{"formula": "MoPd", "sg": "Pmma", "xc": "rMS-RPBEl", "V/N [Å³/atom]": 14.9}
{"formula": "tetragonal KHI2", "sg": "I4/mcm, No. 140", "xc": "DFT (r2SCAN)", "highest phonon frequency at q = 0 for the cell used in the calculation [1/cm]": 753.3}
{"formula": "monoclinic Nb2Cu", "sg": "P21/m, No. 11", "case": "with the lattice vectors of V2Cu", "xc": "DFT (r2SCAN)", "nearest-neighbor distance averaged over all atoms [Å]": 2.444, "average distance from the Nb site to its 14 nearest neighbors [Å]": 2.744}
{"formula": "rhombohedral In5PAs3Sb", "sg": "R3m, No. 160", "xc": "GFN1-xTB (tight binding)", "remark": "without LO-TO splitting", "top zone-centre optical mode [1/cm]": 331}
{"formula": "cubic MgTiIrRh", "sg": "F-43m, No. 216", "xc": "DFT (LDA)", "remark": "without LO-TO splitting", "top zone-centre optical mode [1/cm]": 350}
{"formula": "monoclinic MgCdZn2S4", "sg": "Cm, No. 8", "case": "(001)-plane biaxial strain: +2.4%, cell clamped out of plane", "xc": "DFT-PBEsol", "wavenumber of the lowest-lying optical phonon at the Brillouin zone centre (negative if imaginary) [1/cm]": 60.01, "average ε∞": 5.639, "n∞ (orientational average)": 2.375}
{"formula": "monoclinic Al2Te2ClBr", "sg": "Cm, No. 8", "xc": "HSE06+D3", "wavenumber of the lowest-lying optical phonon at the Brillouin zone centre (negative if imaginary) [1/cm]": 35.33}
{"formula": "monoclinic Cu2SnSTeSe", "sg": "P21, No. 4", "xc": "MACE-MPA-0 (machine-learned potential)", "V/N [Å³/atom]": 24.4}
{"formula": "Nb2Mo2Se5Te3", "sg": "P3m1", "xc": "optB88-vdW", "density of states within about 0.4 eV of the Fermi energy [states/eV per atom]": 0.456, "DOS spin polarization near EF [%]": -2.06, "largest single-site spin moment (m_max) [μB]": 0.213}
{"formula": "cubic BaSnO3", "sg": "Pm-3m", "measured": "volume 13.87 Å³/atom (diffraction)", "xc": "SG4", "V/N [Å³/atom]": 14.0}
{"formula": "rhombohedral Al6Si5", "sg": "R-3c, No. 167", "xc": "r²SCAN+D3(BJ)-ATM", "V/N [Å³/atom]": 19.0}
{"formula": "MgAu2SnTe4", "sg": "I-4", "xc": "hybrid DFT (HSE06)", "calculated Eg [eV]": 0.34}
{"formula": "monoclinic Ca2Au2Ag2Si3Ge", "sg": "C2, No. 5", "xc": "PET-MAD-S 1.6 (machine-learned potential)", "arithmetic mean of the Voigt and Reuss shear moduli [GPa]": 38.28, "isotropic Young's modulus in the Voigt–Reuss–Hill (VRH) scheme [GPa]": 99.92, "highest phonon frequency at q = 0 for the cell used in the calculation [1/cm]": 428.5, "ΔE_mix vs. I-4m2 CaAuAgGe2 and I-4m2 CaAuAgSi2 [meV per atom]": 0.132, "ν_VRH": 0.305, "longitudinal acoustic velocity (polycrystalline average) [km/s]": 4.325}
{"formula": "W3MoSe8", "sg": "P-6m2", "case": "-1.2% biaxial strain in the (0001) plane", "xc": "GFN1-xTB (tight binding)", "remark": "doubtful: it relaxed to a cell whose proportions differ from the given one's by over 8%", "wavenumber of the lowest-lying optical phonon at the Brillouin zone centre (negative if imaginary) [1/cm]": 16.37}
{"formula": "tetragonal Na3GaI4", "sg": "I4/mmm, No. 139", "xc": "DFT (LDA)", "C33 [GPa]": 49.69, "C44 [GPa]": 6.33, "ν_VRH": 0.291, "longitudinal acoustic velocity (polycrystalline average) [km/s]": 2.887, "polycrystalline transverse sound velocity [km/s]": 1.568, "Debye temperature from elastic constants [K]": 165.8}
{"formula": "trigonal LaInSi2", "sg": "P-3m1, No. 164", "xc": "hybrid DFT (HSE06)", "density of states within about 0.2 eV of the Fermi energy [states/eV per atom]": 0.215, "arithmetic mean of the Voigt and Reuss shear moduli [GPa]": 36.65, "isotropic Young's modulus in the Voigt–Reuss–Hill (VRH) scheme [GPa]": 93.53, "C11 [GPa]": 125.8, "C12 [GPa]": 49.21, "C13 [GPa]": 44.17}